Simulation summary

With LDA, we obtain for hexagonal Pt$_2$B$_3$ [No. 194] a density of states within about 0.2 eV of the Fermi level of 0.298 states/eV per atom. Calculations on Ti5VC6 [P-3m1] with PET-OMat-S (machine-learned potential) yield a bulk modulus of 252 GPa. Calculations on BeCd2HgTe4 [I-42m] with r2SCAN yield a mean electron effective mass of 0.11 electron masses. As measured, unstrained MnRu2Sn (Fm-3m) has an ordered moment of 3.4 μB (for Mn, 15 K, neutron powder diffraction). With PBEsol, we obtain for rhombohedral MnRu$_2$Sn [No. 166] (at the lattice parameters of MnRu$_2$Ga) a density of states within about 0.4 eV of the Fermi level of 0.588 states/eV per atom, a highest zone-centre vibration of the computed cell of 294.3 cm⁻¹ and a largest spin moment on one atom of 2.958 μB. With r2SCAN, we obtain for tetragonal TiAg$_5$ [No. 123] (at the lattice parameters of HfAg$_5$) a density of states within about 0.2 eV of the Fermi level of 0.463 states/eV per atom, a spin polarisation near the Fermi level of 18.23 % and a largest spin moment on one atom of 1.126 μB. With PBEsol, we obtain for orthorhombic Lu$_2$ZnSb [No. 38] a lowest optical phonon at the zone centre (negative if imaginary) of 65.44 cm⁻¹, an electron-phonon coupling constant λ of 0.324 and an electrons' mean free path at 300 K of 5.413 nm. With r2SCAN, we obtain for monoclinic Zr$_4$Si$_3$Ge [No. 6] a density of 6.038 g/cm³, a mean distance to the nearest neighbour of 2.623 Å, a lattice constant a of 5.338 Å, a lattice constant b of 3.819 Å, a lattice constant c of 7.039 Å and a β of the conventional cell of 90.06 °. Calculations on monoclinic Ru$_3$Ni$_2$Al$_5$ [No. 10] with PBEsol yield a bulk modulus of 199 GPa.